First-principles data

Crystal & Symmetry & Case & Functional & Remark & Result & measured \\
\hline
Al$_2$O$_3$ & R3m, no. 160 & - & revPBE & doubtful: it includes the strain energy of another functional's geometry & ΔE relative to C2/m 68.04 meV/atom & - \\
ordered In$_{0.25}$Ga$_{0.5}$Al$_{0.25}$As & R3m, no. 160 & - & PBE+D4 & - & volume per atom 24.4 Å³/atom & - \\
SrCaAsBr & Pmm2, no. 25 & cell parameters taken from SrCaAsI & rev-vdW-DF2 & - & Debye temperature Θ$_D$ from the average sound velocity 102.8 K & - \\
hexagonal CdS & - & - & r²SCAN & doubtful: it includes the strain energy of another functional's geometry & total energy with respect to the R3m structure (form 1) -1.22 meV/atom & - \\
monoclinic WO$_3$ & P2$_1$/c, no. 14 & -1.6% biaxial strain parallel to (001) & GGA-PBEsol & - & length of lattice vector a 7.501 Å; b 7.378 Å; unit-cell edge length c 7.748 Å; ρ$_{calc}$ 7.184 g/cm³; average nearest-neighbor distance 1.810 Å; minimum first-shell coordination distance d$_{min}$ of W 1.778 Å & WO3 (monoclinic, P21/c): a = 7.297, b = 7.528, c = 7.68 Å (powder, P21/n setting, XRD Rietveld refinement, on the paper's own axes); unstrained WO3 (P21/c): density 7.16 g/cm³ \\
Pt$_6$GeSi$_2$ & P$\bar{6}$, no. 174 & at a pressure of 9 GPa & GGA-PBEsol & - & DOS within ~0.2 eV of E$_F$ 0.214 states/eV per atom & - \\
delafossite CuScO$_2$ & R$\bar{3}$m, no. 166 & at a pressure of 6 GPa & GGA-PBEsol & doubtful & mean magnitude of the group velocity on the Fermi surface 1.761 10⁵ m/s & - \\
ordered Al$_{0.5}$Ga$_{1.5}$O$_3$ & Cm, no. 8 & -1% uniaxial deformation along [001] & PET-MAD-S 1.6 (machine-learned potential) & - & volume per atom 10.1 Å³/atom & - \\
ordered LuIn$_{1.5}$Ga$_{1.5}$ & Pmm2, no. 25 & - & LDA & doubtful: it includes the strain energy of another functional's geometry & E$_f$ -0.42 eV/atom & - \\
Sc$_2$GaN$_3$ & P$\bar{3}$m1, no. 164 & - & SevenNet-0 (machine-learned potential) & - & bulk modulus B$_0$ 205 GPa & - \\
YNi2B2C & I4/mmm & -3% uniaxial strain along [001] & GGA-PBEsol & - & volume per atom 10.5 Å³/atom & - \\
AlB$_5$N$_6$ & P$\bar{6}$2m, no. 189 & +3% uniaxial deformation along [1$\bar{1}$00] & LDA & - & calculated band gap 3.62 eV & - \\
SrZrFe4 & F-43m & at 16 GPa & r²SCAN & - & Fermi-level density of states 1.003 states/eV per atom; spin polarisation near the Fermi level -62.31 %; largest local spin magnetic moment μ$_{spin}$ 2.316 μ_B & - \\
SnSi4C5 & I-4m2 & -0.75% biaxial strain in the (001) plane & MACE-MPA-0 (machine-learned potential) & - & volume per atom 11.5 Å³/atom & - \\
AgNiP & Pnma, no. 62 & - & GGA-PBE & - & calculated band gap 0.00 eV & - \\
MnI$_2$ & C2/m, no. 12 & +0.8% uniaxial deformation along [010] & LDA & - & magnetization M 0.00 μB per atom & - \\
1T-TiS$_2$ & - & -1% biaxial strain parallel to (0001) & r2SCAN+rVV10 & - & length of lattice vector a 3.378 Å; unit-cell edge length c 5.753 Å; ρ$_{calc}$ 3.271 g/cm³; average nearest-neighbor distance 2.412 Å; minimum first-shell coordination distance d$_{min}$ of S 2.412 Å; longest S bond length in the first coordination shell 2.412 Å & unstrained TiS2 (C6, P-3m1): density 3.27 g/cm³; unstrained TiS2 (hexagonal, P-3m1): a = 3.408, c = 5.7 Å \\
PtPdNi$_2$Ge$_4$ & Pm, no. 6 & - & GGA-PBE & doubtful: it includes the strain energy of another functional's geometry & E$_f$ -0.35 eV/atom & - \\
ScRh$_6$C$_2$S$_2$ & Pm, no. 6 & - & GGA-PBEsol & - & minimum first-shell coordination distance d$_{min}$ of Sc 2.439 Å; longest Sc bond length in the first coordination shell 2.525 Å & - \\
ordered Mg$_{0.5}$Zn$_{0.5}$O & R$\bar{3}$m, no. 166 & - & GW (G0W0 from PBE) & - & calculated min. direct gap 4.939 eV & Mg0.5Zn0.5O (alloy, P63mc): band gap 4.5 eV (film) \\
TaNbN2 & Pmm2 & Pmm2 order with 17% unlike pairs & GGA-PBE & - & volume per atom 10.9 Å³/atom & - \\
Rb$_2$PdAgF$_6$ & I4/mmm, no. 139 & - & GGA-PBEsol & doubtful & minimum first-shell coordination distance d$_{min}$ of Ag 2.196 Å; longest Ag bond length in the first coordination shell 2.301 Å & - \\
SnSeTe & P-3m1 & on the lattice of WSeTe & r2SCAN+D3(BJ) & - & DOS within ~0.2 eV of E$_F$ 0.527 states/eV per atom & - \\
Ba2O6RuSn & Fm-3m & - & r²SCAN & - & DOS within ~0.2 eV of E$_F$ 0.472 states/eV per atom; spin polarisation near the Fermi level -93.51 %; largest local spin magnetic moment μ$_{spin}$ 1.146 μ_B & - \\